Computed values

MoP in P-6m2 (+2% biaxial strain parallel to (11-20)) was studied in MS1, where its volume equals 15 Å³/atom. Experiment gives unstrained MoP (P-6m2) a volume of 14.35 Å³/atom (diffraction).
Within AM05, HfSTe in F-43m is found to have a volume of 27 Å³/atom.
MgTiCdGa in Pmmm was studied in DFT-PBEsol, where its transverse speed of sound in a polycrystal equals 2.942 km/s and its elastic Debye temperature equals 375.2 K.
C₁₈H₁₅NO₂ in P2₁ was studied in r2SCAN+D4 (remark: doubtful: the cell isn't fully relaxed), where its hole mass (harmonic mean over directions) equals 4.769 m_e.
Ga6As5Sb in Pm was studied in DFT (r2SCAN), where its onset of strong absorption (10 per μm) equals 2.003 eV, its reflectance at 589 nm equals 39.90 %, its refractive index at 589 nm equals 4.327, its extinction coefficient at 589 nm equals 0.648, its refractive index at 193 nm equals 1.287 and its extinction coefficient at 193 nm equals 2.680.
Within r2SCAN+rVV10, Mg₂Ge₂Se₃Te₃ in Cm (-1% biaxial strain parallel to (001)) is found to have a longest distance from Se to its first shell of neighbours of 3.427 Å and a strain normal to the (001) plane of 1.589 %.
HfMnCoSn in F-43m was studied in DFT (LDA), where its theoretical band gap equals 0.0 eV.
Within DFT-PBEsol, NbFe₂ in Fd-3m is found to have a magnetic moment of 0.6 μB/atom.